We ran r2SCAN+rVV10 on the potassium nickel sulfide K2NiS2 in Immm and found that its volume is 22 Å^3/atom.

We ran r2SCAN+rVV10 on the rubidium osmium chloride RbOsCl6 in F-43m and found that its volume is 29 Å^3/atom.

When TeClF5 in P1 is calculated with r2SCAN+D4, the volume is 18 Å^3/atom.

When BaSO4 in F-43m is calculated with r2SCAN meta-GGA, the volume is 16 Å^3/atom. When BaSO4 (Pnma) is measured, the volume is 14.44 Å³/atom (293 K, diffraction).

When the silver bromide AgBr2 in I-4 is calculated with HSEsol, the volume is 32 Å^3/atom.

When Cr3O8 in P-1 is calculated with r2SCAN meta-GGA, the volume is 14 Å^3/atom.

When the potassium cobalt iron oxide K4Co3FeO8 in P-4 is calculated with r2SCAN+U, the volume is 15 Å^3/atom.

We ran r2SCAN meta-GGA on KBS2O8 in I-4 and found that its volume is 13 Å^3/atom.

We ran r2SCAN meta-GGA on the scandium zirconium arsenide ScZrAs2 in P4/mmm and found that its volume is 20 Å^3/atom.

When Fr2MnF5 in C2 is calculated with r2SCAN+U+rVV10, the volume is 19 Å^3/atom.

When Sm2Bi intermetallic in P-62m is calculated with r2SCAN meta-GGA, the volume is 31 Å^3/atom.

We ran r2SCAN+rVV10 on Ba2OCl2 in Ibam and found that its volume is 28 Å^3/atom.

We ran r2SCAN meta-GGA on the europium gold germanide EuAuGe in P-6m2 and found that its volume is 23 Å^3/atom. Experiment gives EuAuGe (Imm2) a volume of 22.27 Å³/atom (diffraction).

We ran r2SCAN+rVV10 on the cesium sodium lead selenide CsNaPb2Se3 in P-1 and found that its volume is 32 Å^3/atom.

We ran r2SCAN+rVV10 on Tl3InAs2 in P-1 and found that its volume is 29 Å^3/atom.

We ran r2SCAN meta-GGA on the yttrium copper silicide Y2CuSi3 in P6/mmm and found that its volume is 19 Å^3/atom.

When Zn3La3Ge2SbO14 in P321 is calculated with HSE06 hybrid DFT, the volume is 14 Å^3/atom. In the lab, Zn3La3Ge2SbO14 (C2) shows a volume of 13.53 Å³/atom (diffraction).

We ran r2SCAN+rVV10 on the sodium indium telluride NaInTe2 in I4/mcm and found that its volume is 31 Å^3/atom. Experimentally, it has a volume of 31.53 Å³/atom (diffraction).

We ran DFT (PBE) on CsSbF6 in P63mc and found that its volume is 38 Å^3/atom. When CsSbF6 (R-3) is measured, the volume is 18.62 Å³/atom (diffraction).

We ran BEEF-vdW on Be3As2 in I-42d and found that its volume is 15 Å^3/atom.

When KSi3AsS5 in P1 is calculated with r2SCAN+rVV10, the volume is 23 Å^3/atom.

We ran r2SCAN meta-GGA on CaCdF4 in R-3m and found that its volume is 13 Å^3/atom.

We ran r2SCAN+rVV10 on the manganese rhenium oxide MnRe2O8 in C2/m and found that its volume is 14 Å^3/atom.

We ran r2SCAN meta-GGA on LaAgZn3 intermetallic in Cmcm and found that its volume is 20 Å^3/atom.

We ran r2SCAN+U+rVV10 on Al2VO3(OH)3 in Pmn21 and found that its volume is 7 Å^3/atom.

When RuAsTe in P21/c is calculated with r2SCAN meta-GGA, the volume is 20 Å^3/atom.

We ran DFT (PBE) on the gadolinium oxide Gd2O3 in R-3c and found that its volume is 16 Å^3/atom. Experimentally, Gd2O3 (Ia-3) has a volume of 15.70 Å³/atom (diffraction).

When the strontium nickel silicide SrNiSi3 in I4mm is calculated with r2SCAN meta-GGA, the volume is 17 Å^3/atom.

We ran r2SCAN meta-GGA on the magnesium rhodium germanide MgRhGe in P4/nmm and found that its volume is 17 Å^3/atom.

When AlH3AsO3(OH)3 in R3 is calculated with r2SCAN+rVV10, the volume is 8 Å^3/atom.

When the manganese iron sulfide Mn5Fe2S8 in Amm2 is calculated with r2SCAN+rVV10, the volume is 21 Å^3/atom.

We ran r2SCAN meta-GGA on the potassium silver hydride KAgH2 in I4/mcm and found that its volume is 17 Å^3/atom.